Simulation summary

Task: estimate the PBEsol+DMFT result for Zr2MoAu in P4/mmm (+0.75% shear strain between [100] and [001]).
Answer: largest local d moment surviving at long times in the paramagnet 0.090 μB, largest instantaneous d-shell magnetic moment 1.704 μB and quasiparticle mass renormalisation 1.040

Q: What does evGW@r2SCAN give for zinc-blende MgTe?
A: The calculated lowest direct bandgap is 4.422 eV.
In experiments on MgTe (F-43m), the band gap is 3.67 eV (2 K).

Q: What does AM05 give for Au2AgZn in #123 (pressurized to 12 GPa)?
A: The lowest zone-center optical phonon frequency (negative if imaginary) is 76.66 cm⁻¹.

Task: estimate the HISS result for TiNbMg in #44.
Answer: calculated electronic band gap 0.00 eV

Task: estimate the DFT-LDA result for BaSrMgP2 in Cm.
Answer: V/N 27.3 Å³/atom

Task: estimate the optB86b-vdW result for ordered Sn0.5Ge0.25Si0.25 in #160.
Answer: density of states within about 0.2 eV of the Fermi energy 0.103 states/eV per atom

Task: estimate the PET-OMat-S (machine-learned potential) result for TiAu2Al in P63/mmc.
Answer: V/N 17.6 Å³/atom

Q: What does r²SCAN give for Ti2Ru3RhAl2 in I-4m2?
A: The heat of formation is -0.95 eV per atom.

Task: estimate the r²SCAN result for NaLi3Cl2I2 in #5.
Answer: mean nearest-neighbour (NN) distance of lithium for a coordination number of 2 2.387 angstrom and mean nearest-neighbour (NN) distance of sodium for a coordination number of 2 2.685 angstrom

Task: estimate the rMS-RPBEl result for VGaO2 in R-3m (remark: doubtful: the cells may be in different spin or electronic states, so their differences needn't come from the stated change).
Answer: heat of formation -1.56 eV per atom

Task: estimate the HSEsol result for YCuO3 in #167.
Answer: density of states within about 0.4 eV of the Fermi energy 0.173 states/eV per atom and Γ-point frequency of the computational cell's topmost phonon branch 653.1 cm⁻¹

Q: What does HSE give for Ti3AlC in Pm-3m (+2.25% uniaxial strain along [110], other dimensions held) (remark: without LO-TO splitting)?
A: The maximum zone-center phonon frequency (no LO-TO splitting) is 714 cm⁻¹.

Q: What does GGA-PBEsol give for K2Al2SeS3 in #1?
A: The average electron effective mass is 0.35 m₀.

Q: What does PBEsol+D3(BJ) give for Sr4ZnO5 in #139?
A: The heat of formation is -2.78 eV per atom.

Task: estimate the SevenNet-l3i5 (machine-learned potential) result for Zn6HfO8 in Fm-3m (remark: without LO-TO splitting).
Answer: maximum zone-center phonon frequency (no LO-TO splitting) 620 cm⁻¹

Task: estimate the r²SCAN result for Mg2AgZnHg2 in #12.
Answer: V/N 19.9 Å³/atom

Q: What does revTPSS give for ScPd2Zn2 in #164?
A: The heat of formation is -0.46 eV per atom.

Task: estimate the GGA-PBEsol result for Zr3Ti2Zn in #123.
Answer: heat of formation -0.05 eV per atom

Q: What does GGA-PBEsol give for NbPd2Al3 in #123?
A: The bulk modulus K is 165 GPa.

Task: estimate the r2SCAN+rVV10 result for WRh3 in #194 (remark: doubtful).
Answer: density of states within about 0.2 eV of the Fermi energy 0.723 states/eV per atom

Q: What does HSEsol give for NbTi3C2 in #6?
A: The density of states within about 0.2 eV of the Fermi energy is 0.501 states/eV per atom.

Q: What does GGA-PBEsol give for CdGeN2 in #122?
A: The heat of formation is -0.07 eV per atom.

Task: estimate the HSE12s result for orthorhombic NiGe in Pnma.
Answer: density of states within about 0.2 eV of the Fermi energy 0.184 states/eV per atom

Task: estimate the GGA-PBEsol result for Ni3AuIn8 in Pm-3m.
Answer: bulk modulus K 87 GPa